crystal, symmetry, system, functional, result, lab value
InAlSb2, R3m, -, GGA-PBEsol, calculated density 5.019 g/cc; avg. NN distance rNN 2.706 Å; a 4.484 Å; c lattice constant 21.97 Å; ⟨d⟩ from the In site to its 4 NNs 2.792 Å, -
zinc-blende SeZn, No. 216, under uniaxial strain of -1.6% in the [001] direction, PET-OMAD-S+D3(BJ) (machine-learned potential), mean atomic volume 21.6 Å³/atom, unstrained SeZn (F-43m): volume = 22.76 Å³/atom (diffraction)